Computed values

Ag$_{3}$C$_{3}$N$_{3}$Te$_{2}$S (space group Cm, monoclinic) was studied in HSE, where its E$_{f}$ equals 0.3 eV per atom. Pb$_{2}$GeSiS$_{8}$ (space group C2/m, monoclinic) was studied in HSE12s, where its computed band gap equals 0.2 eV. Within r2SCAN-L, NbGa (space group Cmcm, orthorhombic) is found to have a volume per atom of 17 A^3/atom. MgY$_{3}$O (space group Pm$\bar{3}$m, cubic) was studied in r²SCAN, where its volume per atom equals 23 A^3/atom. Within SevenNet-l3i5 (machine-learned potential), TiNbMoPt (space group F-43m) is found to have a G$_{H}$ of 40.70 GPa, a VRH-averaged elastic modulus E of 115.0 GPa, an elastic stiffness coefficient c$_{11}$ of 250.9 GPa, an elastic stiffness coefficient c$_{12}$ of 201.6 GPa, an elastic stiffness coefficient c$_{44}$ of 56.90 GPa and a ν (Hill average) of 0.412. Within r²SCAN, MgGe$_{4}$Se$_{5}$ (space group C2/m, monoclinic) is found to have a computed direct gap E$_{g}$,dir of 0.629 eV. ZrNbCGe (space group P$\bar{3}$m1, trigonal) was studied in LDA, where its volume per atom equals 15 A^3/atom. Zn$_{2}$AlBiO$_{6}$ (space group R3, rhombohedral) (biaxial ε$_{∥}$ = -1%, (11$\bar{2}$0) plane) was studied in MVS, where its computed direct gap E$_{g}$,dir equals 1.959 eV. Within GGA-PBEsol, Y$_{2}$Rh$_{3}$Ge (space group R$\bar{3}$m, rhombohedral) is found to have a phonon-induced electrical resistivity parallel to the basal plane at 300 K of 39.68 micro-ohm cm, a ρ$_{ph}$(300 K) along c of 15.43 micro-ohm cm, a total EPC strength λ of 0.444 and an electron mean free path λ (300 K) of 5.668 nm. Mg$_{5}$CdZn$_{4}$Sn$_{2}$ (space group I4/mmm, tetragonal) (biaxial ε$_{∥}$ = +0.8%, (001) plane) was studied in r²SCAN, where its lowest Γ-point phonon frequency excluding acoustic modes (imaginary reported as negative) equals 24.74 1/cm. Within HSE06+BSE, YGe2TaO8 (space group I-4m2) is found to have a binding energy E$_{b}$ of the lowest-energy direct exciton of 0.788 eV, a lowest bright exciton energy of 4.755 eV and a refractive index at 589 nm including excitonic effects of 2.138. La$_{2}$Cl$_{3}$I$_{3}$ (space group P$\bar{6}$, hexagonal) was studied in HSE, where its computed band gap equals 3.9 eV. Sc2Te3 (space group R-3c) was studied in PET-MAD-S 1.6 (machine-learned potential), where its volume per atom equals 31 A^3/atom. In experiments on Sc2Te3 (Fddd), the volume is 29.41 Å³/atom (298 K, diffraction). Within r²SCAN, divanadium hydride (space group C222, orthorhombic) (constrained to the Ta$_{2}$H lattice) is found to have a DOS within ~0.2 eV of E$_{F}$ of 0.862 states/eV per atom, an average v$_{F}$ of 2.445 10⁵ m/s, an unscreened plasma energy averaged over polarisation directions of 3.626 eV and a direction-averaged ρλ of 11.49 10⁻¹⁶ Ω m². Cr4Mg (space group I4/m) was studied in r²SCAN, where its DOS within ~0.2 eV of E$_{F}$ equals 0.789 states/eV per atom. La$_{2}$Rh$_{3}$Au (space group R$\bar{3}$m, rhombohedral) was studied in revTPSS, where its DOS within ~0.2 eV of E$_{F}$ equals 0.653 states/eV per atom. Within GGA-PBEsol, Zr$_{3}$TiN (space group Pm$\bar{3}$m, cubic) (remark: without LO-TO splitting) is found to have a highest-frequency Γ mode without LO–TO splitting of 541 1/cm. Within mBEEF, Rb$_{2}$ZrClBr$_{5}$ (space group I4mm, tetragonal) (remark: doubtful) is found to have a m$_{e}$* of 2.01 m0. CaPbTi$_{2}$O$_{6}$ (space group Pmm2, orthorhombic) was studied in GGA-PBEsol, where its E$_{f}$ equals -2.8 eV per atom. BaSr$_{2}$CaSe$_{2}$S$_{2}$ (space group P2/m, monoclinic) was studied in r²SCAN, where its direction-averaged optical dielectric constant equals 4.615 and its directionally averaged long-wavelength refractive index equals 2.148. Ir$_{2}$ZnZr (space group I4/mmm, tetragonal) was studied in GGA-PBEsol, where its volume per atom equals 15 A^3/atom. Ga$_{4}$AlAs$_{5}$ (space group R3m, rhombohedral) was studied in PET-MAD-S 1.6+D3(BJ) (machine-learned potential), where its lowest Γ-point phonon frequency excluding acoustic modes (imaginary reported as negative) equals 44.04 1/cm, its directionally averaged lattice thermal conductivity κ$_{L}$ at 300 K equals 31.77 W/(m K), its phonon thermal conductivity perpendicular to the c-axis at 300 K equals 35.71 W/(m K) and its average lattice thermal conductivity of the isotopically pure crystal at 300 K equals 32.30 W/(m K). Within HISS, ScAgCuIn (space group F$\bar{4}$3m, cubic) (biaxial ε$_{∥}$ = +2%, (001) plane) is found to have a DOS within ~0.2 eV of E$_{F}$ of 0.282 states/eV per atom, an average v$_{F}$ of 7.565 10⁵ m/s, a strain energy of 3.264 meV/atom and an avg. in-plane stress (+ = tension) of 1.520 GPa. Sn$_{2}$S$_{3}$Te (space group P$\bar{3}$m1, trigonal) was studied in r²SCAN, where its computed band gap equals 0.7 eV.